Simulation summary

AgCuCl$_6$ (space group R$\bar{3}$, No. 148) by HISS → volume 23 Å³ per atom
FeNiCu$_2$ (space group I$\bar{4}$m2, No. 119) by MS-B86bl → volume 11 Å³ per atom
MgCd2ZnTe4 (space group Cm) by LDA → volume 31 Å³ per atom
Mg$_4$ZnSe$_5$ (space group R3m, No. 160), P = 6 GPa by HSE06 → volume 23 Å³ per atom
Ca$_2$GaSn (space group Amm2, No. 38) by SevenNet-l3i5 (machine-learned potential) → volume 29 Å³ per atom
CaLaS$_2$ (space group R$\bar{3}$m, No. 166) by OFR2 → volume 24 Å³ per atom
LaScNi$_2$Sn$_2$ (space group P$\bar{3}$m1, No. 164), P = 3 GPa by r2SCAN → volume 20 Å³ per atom
Mg$_4$P$_6$N$_{12}$S (space group I$\bar{4}$3m, No. 217) by Hartree-Fock → volume 12 Å³ per atom [experiment: volume = 12.37 Å³/atom (diffraction)]
RhSi$_2$ (space group Fm$\bar{3}$m, No. 225) by HSE06 → volume 15 Å³ per atom
Li$_3$Co$_4$Ni$_2$Ge$_3$ (space group Imm2, No. 44) by PET-OMat-S (machine-learned potential) → volume 11 Å³ per atom
Sn$_2$S$_2$SeTe (space group P1, No. 1) by r2SCAN+D3(BJ) → volume 26 Å³ per atom
LiCu$_3$O$_2$ (space group P2, No. 3) by r2SCAN → volume 12 Å³ per atom